Computed values

formula  symmetry  case  theory  result  expt.
TlAu  P6₃/mmc, No. 194  -  r2SCAN  V/N 24.2 A^3/atom  -
Cs₂O₂  Immm, No. 71  -  r2SCAN  density 4.70 g/cm³; E_hull (compound itself excluded from the hull) -84 meV per atom; cohesive energy (E_coh) 2.91 eV atom⁻¹  density = 4.7 g/cm³ (orthorhombic)
CdTlF₃  R3̄c, No. 167  -  HSE06  E_f -2.11 eV atom⁻¹  -
beta-HgCu₂I₄  -  -  an optimally tuned hybrid (PBE-based, with a spin-orbit correction)  computed direct–fundamental bandgap difference (optimally tuned hybrid functional) 0.00 eV  -
Cs2Cr3TiO12  R32  -  r2SCAN  V/N 16.2 A^3/atom  -
RhGdC₆  P3̄m1, No. 164  -  r2SCAN  computed band gap 0.00 eV  -
CoMg₃O₄  Pm3̄m, No. 221  -  r2SCAN+U  density 4.33 g/cm³; E_hull (compound itself excluded from the hull) -3 meV per atom  -
Mn₃Li₄F₁₂  R3̄, No. 148  -  r2SCAN+U  net magnetic moment μ 0.00 Bohr magnetons per atom  -
CrMgO₂  Pmna, No. 53  -  r2SCAN+U  V/N 11.3 A^3/atom  -
TaGaF₆  Fm3̄m, No. 225  -  r2SCAN0  E_f -3.12 eV atom⁻¹  -
BaS₂O₇  C2, No. 5  -  HSE06  E_f -1.84 eV atom⁻¹  -
W₂GdN₄  Pmm2, No. 25  -  r2SCAN  max. atomic moment 6.86 Bohr magnetons; volume magnetization μ0M 0.93 T; abs((N_↑ − N_↓)/(N_↑ + N_↓)) at EF 14 %; energy gain of the FM state over the most stable alternative spin configuration 1 meV per magnetic atom  -
Rh₃Te  P6₃/mmc, No. 194  -  PBE  net magnetic moment μ 0.00 Bohr magnetons per atom  -
TaNaO₃  Cmcm, No. 63  -  r2SCAN+rVV10  density 7.21 g/cm³; cohesive energy (E_coh) 6.46 eV atom⁻¹  TaNaO3 (perovskite type, Pnma): density = 7.119 g/cm³ (X-ray cell volume)
spinel Al₂CdO₄  Fd3̄m, No. 227  -  PBE  computed smallest valence-to-conduction band separation at the same k-point 2.69 eV  -
VMgSiO₄  Imma, No. 74  -  r2SCAN+U  density 4.09 g/cm³; E_hull (compound itself excluded from the hull) 29 meV per atom  -
Nb3Ir2Si3  Cmcm  no spin  PBE  computed band gap 0.00 eV  -
Sr2NI  R-3m  -  r2SCAN+rVV10  E_f -1.35 eV atom⁻¹  -
BaB₅C  P4mm, No. 99  -  PBE  bulk modulus K 168 GPa  -
RhSr₂As  Cmcm, No. 63  -  r2SCAN  V/N 24.5 A^3/atom  -
ReW₂VB₄  Pmm2, No. 25  -  r2SCAN  E_f -0.47 eV atom⁻¹  -
TaU₂C₃  R3̄m, No. 166  -  BEEF-vdW  net magnetic moment μ 0.00 Bohr magnetons per atom  -
Cu₂PbS₂  I4/mmm, No. 139  -  HSEsol  computed smallest valence-to-conduction band separation at the same k-point 0.91 eV; density 7.62 g/cm³; E_hull (compound itself excluded from the hull) 36 meV per atom  -
elpasolite (AlNaK₂F₆)  -  -  GW (G0W0@r2SCAN)  computed band gap 12.34 eV  -
Rb₂GeF₆  P6₃mc, No. 186  -  r2SCAN  E_f -3.00 eV atom⁻¹  -
ZnBaSiS₄  I222, No. 23  -  r2SCAN+rVV10  density 3.44 g/cm³; E_hull (compound itself excluded from the hull) 17 meV per atom; cohesive energy (E_coh) 4.40 eV atom⁻¹  -
cubic TiEuO₃  -  -  r2SCAN  bulk modulus K 196 GPa  bulk modulus = 180.9 GPa (cubic perovskite, powder, 300 K, high-pressure x-ray diffraction)
CuGdO₂  R3̄m, No. 166  -  PBE  shear modulus of elasticity 32 GPa; E 88 GPa  -
TlSbO₃  Fd3̄m, No. 227  -  r2SCAN  density 8.32 g/cm³; E_hull (compound itself excluded from the hull) 74 meV per atom; cohesive energy (E_coh) 3.95 eV atom⁻¹  -
CsRbSnI6  P4212  -  r2SCAN+rVV10  computed band gap 0.62 eV  -
SbO₂F  P2₁/c, No. 14  -  r2SCAN+rVV10  shear modulus of elasticity 44 GPa; E 108 GPa  -
Co₂Ba₂O₅  C2/c, No. 15  element: Co  PBEsol+U+V  mean linear-response U 7.18 eV; average metal–ligand intersite Hubbard V from linear response 1.75 eV; d-state share of the valence band edge calculated with PBEsol+U+V 14 %  -